Computed values

formula	space group	functional	result	expt.
In2GaAlSb4	R3m	PBEsol	C<sub>44</sub> 21.59 GPa; ν (Hill average) 0.284; H<sub>V</sub> (empirical estimate) 3.564 GPa; aggregate compressional wave velocity V<sub>P</sub> 3.832 km/s; polycrystalline shear wave velocity 2.105 km/s; θ<sub>D</sub> from the mean sound velocity 220.8 K	-
gray As	R-3m	PBEsol	C<sub>44</sub> 50.89 GPa; ν (Hill average) 0.221; aggregate compressional wave velocity V<sub>P</sub> 4.264 km/s; polycrystalline shear wave velocity 2.553 km/s; θ<sub>D</sub> from the mean sound velocity 305.3 K	C44 22.5 GPa (trigonal, single crystal, 298 K), Debye temperature 282 K (compiled low-temperature limit)
TiAuIn<sub>2</sub>	#123	MACE-MPA-0 (machine-learned potential)	C<sub>44</sub> 42.05 GPa; ν (Hill average) 0.320; aggregate compressional wave velocity V<sub>P</sub> 3.690 km/s; polycrystalline shear wave velocity 1.900 km/s; θ<sub>D</sub> from the mean sound velocity 235.2 K	-
lithium gallium disulfide	#122	MACE-MPA-0 (machine-learned potential)	C<sub>44</sub> 35.34 GPa; ν (Hill average) 0.280; aggregate compressional wave velocity V<sub>P</sub> 5.223 km/s; polycrystalline shear wave velocity 2.888 km/s; θ<sub>D</sub> from the mean sound velocity 349.5 K	-
Ti<sub>4</sub>GaGeN<sub>2</sub>	#187	PET-OMat-S (machine-learned potential)	C<sub>44</sub> 115.9 GPa; ν (Hill average) 0.252; aggregate compressional wave velocity V<sub>P</sub> 6.892 km/s; polycrystalline shear wave velocity 3.969 km/s; θ<sub>D</sub> from the mean sound velocity 557.3 K	-
Co<sub>2</sub>Zn<sub>2</sub>Ge	#164	SevenNet-0 (machine-learned potential)	C<sub>44</sub> 34.47 GPa; ν (Hill average) 0.344; aggregate compressional wave velocity V<sub>P</sub> 4.554 km/s; polycrystalline shear wave velocity 2.223 km/s; θ<sub>D</sub> from the mean sound velocity 310.1 K	-
CuAlBi	#186	PET-OMAD-S (machine-learned potential)	C<sub>44</sub> 10.94 GPa; ν (Hill average) 0.366; aggregate compressional wave velocity V<sub>P</sub> 3.251 km/s; polycrystalline shear wave velocity 1.495 km/s; θ<sub>D</sub> from the mean sound velocity 181.4 K	-
MgRuCoSi	#216	PBEsol	C<sub>44</sub> 91.16 GPa; ħω_p (directional average) 5.530 eV; product of resistivity and electron mean free path, averaged over directions 10.02 10⁻¹⁶ Ω m²; ν (Hill average) 0.290; aggregate compressional wave velocity V<sub>P</sub> 6.694 km/s; polycrystalline shear wave velocity 3.641 km/s	-
Ba<sub>3</sub>TiZr<sub>2</sub>O<sub>9</sub>	#164	MACE-MPA-0 (machine-learned potential)	C<sub>44</sub> 88.55 GPa; ν (Hill average) 0.261; aggregate compressional wave velocity V<sub>P</sub> 6.717 km/s; polycrystalline shear wave velocity 3.822 km/s; θ<sub>D</sub> from the mean sound velocity 517.4 K	-
KAg<sub>2</sub>Sb	#225	PBEsol	C<sub>44</sub> 13.40 GPa; ν (Hill average) 0.393; aggregate compressional wave velocity V<sub>P</sub> 3.043 km/s; polycrystalline shear wave velocity 1.280 km/s; θ<sub>D</sub> from the mean sound velocity 152.7 K	-
TiPdAl	#194	MACE-MPA-0 (machine-learned potential)	C<sub>44</sub> 30.49 GPa; ν (Hill average) 0.339; aggregate compressional wave velocity V<sub>P</sub> 5.409 km/s; polycrystalline shear wave velocity 2.671 km/s; θ<sub>D</sub> from the mean sound velocity 358.9 K	-
W<sub>2</sub>IrCu	#139	HSE06	C<sub>44</sub> 140.4 GPa	-